crystal, symmetry, case, experiment, theory, remark, atomic volume [Å³/atom]
ScInN2 (scandium indium nitride), R-3m, under biaxial strain of -0.5% in the (0001) plane, -, DFT-PBEsol, -, 12
CuZnBiS4, I-4, at 0.5 GPa, -, DFT-PBE, -, 23
BeS, P42/mnm, -, -, DFT-PBEsol, -, 15
GeMgSeTe, P-6m2, -, -, DFT (LDA), -, 33
Y2MnCoO6 (yttrium manganese cobalt oxide), P-6m2, under biaxial strain of -1% in the (11-20) plane, -, SevenNet-l3i5 (machine-learned potential), not the ground state, 13
BaCaF2Br2, R3m, -, -, SevenNet-l3i5 (machine-learned potential), -, 27
LaPdIn2, Cmmm, -, LaPdIn2 (Cmcm): volume 23.24 Å³/atom (diffraction), revPBE, -, 26
cubic SrZrO3, Pm-3m, -, SrZrO3 (Pnma): volume 13.79 Å³/atom (diffraction), DFT-PBE, -, 14